Computed values

When PdNi3 (Pm-3m) (on the lattice of PdPt3) is calculated with WC, the D(E) averaged from about 0.2 eV below to about 0.2 eV above E_F is 2.151 states/eV per atom, the near-E_F spin polarization is -85.50 % and the largest on-site spin moment is 0.804 μB.

We ran r2SCAN on matlockite-type BaFCl (P4/nmm) (at 4.5 GPa) and found that its lattice parameter a is 4.284 Å, its mass density is 4.923 g/cc, its average nearest-neighbor distance is 2.766 Å, its minimum first-shell distance around Cl is 3.104 Å, its longest Cl–neighbour distance in the first coordination sphere is 3.274 Å and its relative volume variation is -7.554 %. In the lab, BaFCl (P4/nmm) at ambient pressure shows a = 4.416, c = 7.248 Å (diffraction). In the lab, BaFCl (tetragonal, P4/nmm) at ambient pressure shows a density of 4.51 g/cm³ (291 K).

We ran GW (G0W0@PBE) on w-BN (+2% uniaxial strain along [1-100], other dimensions held) and found that its calculated energy band gap is 6.70 eV. In the lab, unstrained BN (hexagonal, P63/mmc) shows a band gap of 5.96 eV (indirect).

When Sn3Si4Ge7 (R3m) (R3m order with 29% unlike pairs) is calculated with GFN1-xTB (tight binding), the bulk modulus B is 66 GPa.

We ran PBE on rutile HfO2 (remark: doubtful: it includes the strain energy of another functional's geometry) and found that its formation enthalpy is -3.46 eV/atom. Measurements on HfO2 (phase not stated) find a formation enthalpy of -1140 kJ/mol, or -3.94 eV/atom (298 K).

When NbTa5 (P2/m) (+1.2% uniaxial strain along [001]) is calculated with PBEsol, the V/N is 17.7 A^3/atom.

When WMo (Cmmm) (+2% biaxial strain in the (001) plane) is calculated with r2SCAN (remark: doubtful: the k-mesh, or the interpolation on it, may be too coarse), the D(E) averaged from about 0.2 eV below to about 0.2 eV above E_F is 0.483 states/eV per atom.

We ran r2SCAN on Mg4SeTe3 (P-4m2) and found that its lattice parameter a is 4.486 Å, its lattice parameter c is 12.59 Å, its mass density is 3.664 g/cc and its average nearest-neighbor distance is 2.721 Å.

We ran RPBE on anatase TiO2 (I41/amd) and found that its harmonic average of the effective mass of holes over crystal directions is 1.508 m_0. As measured, it has a hole mass of 0.8 m_e (anatase, 298 K).

When CdAu4K2S4 (Ibam) is calculated with PET-MAD-S 1.6 (machine-learned potential), the V/N is 25.1 A^3/atom. In the lab, it shows a volume of 24.60 Å³/atom (diffraction).

We ran LDA on TiP-type MoC (remark: doubtful: it includes the strain energy of another functional's geometry) and found that its formation enthalpy is -0.11 eV/atom. Experiment gives MoC (phase not stated) a formation enthalpy of -2 kcal/mol (298 K).

We ran PBE on cuprite-type Ag2O and found that its bulk modulus B is 72 GPa.

When YKS2 (R-3m) (+3% uniaxial strain along [1-100], other dimensions held) is calculated with PBE (remark: without LO-TO splitting), the highest optical phonon frequency at Γ is 256 cm^-1.

We ran LDA on GaN (P63/mmc) and found that its calculated minimum direct band gap is 1.745 eV. When GaN (P63mc) is measured, the band gap is 3.44 eV (direct).

We ran PBEsol on TiHI (P63/mmc) (remark: without LO-TO splitting) and found that its highest optical phonon frequency at Γ is 2077 cm^-1.

We ran PBE+D3(BJ) on WSeTe (Pm) and found that its lattice parameter a is 6.094 Å, its b is 3.369 Å, its lattice parameter c is 13.45 Å, its mass density is 9.428 g/cc, its average nearest-neighbor distance is 2.636 Å and its β angle of the conventional unit cell is 95.12 degrees.

We ran PBEsol on HfTi (Pmm2) (+1% uniaxial strain along [100]) and found that its D(E) averaged from about 0.2 eV below to about 0.2 eV above E_F is 0.918 states/eV per atom, its E_strain is 1.162 meV per atom and its uniaxial normal stress (compression negative) is 2.098 GPa.

When RuGa3 (P42/mnm) is calculated with r2SCANh, the calculated minimum direct band gap is 1.426 eV.

When Nb2LiKO6 (R3) is calculated with LDA, the formation enthalpy is -2.77 eV/atom.

We ran PBE on NdS (Fm-3m) and found that its V/N is 24.2 A^3/atom. Measurements on it find a volume of 23.16 Å³/atom (diffraction).

When PdVPt2Ge2Si2 (Pm) is calculated with PBEsol, the V-site bond length averaged over the 6 nearest neighbours is 2.488 Å.

When TaNb2VC4 (R3m) (+1% uniaxial strain along [0001]) is calculated with r2SCAN, the D(E) averaged from about 0.2 eV below to about 0.2 eV above E_F is 0.389 states/eV per atom.

We ran PBEsol on MnS2 (Fd-3m) and found that its magnetic moment per atom is 0.93 Bohr magnetons per atom.

We ran PBEsol on HfCaO2F2 (R3m) (on the lattice of CaTiO2F2) and found that its average nearest-neighbor distance is 2.103 Å and its mean first-shell distance ⟨R⟩ for the Hf site is 1.935 Å.